DFT results

DD-r2SCANH predicts that YBiSbInO6 (R3) (at 2 GPa) has a calculated smallest direct gap of 4.863 eV. SG4 predicts that hexagonal CaPdO3 (P6_322) has a shear modulus (Hill average) of 45.78 GPa, a Young's modulus (Hill average) of 119.8 GPa, an elastic constant C11 of 134.2 GPa, an elastic constant C12 of 72.41 GPa and an elastic constant C13 of 68.01 GPa. LC-ωPBE gives cassiterite (tin(IV) oxide) a calculated smallest direct gap of 8.433 eV. Experiment gives it a band gap of 3.8 eV (rutile, powder, UV-vis-NIR diffuse reflectance). LDA gives tetragonal RuPt3 (P4/mmm) (remark: doubtful) a mean Fermi velocity of 3.536 10⁵ m/s.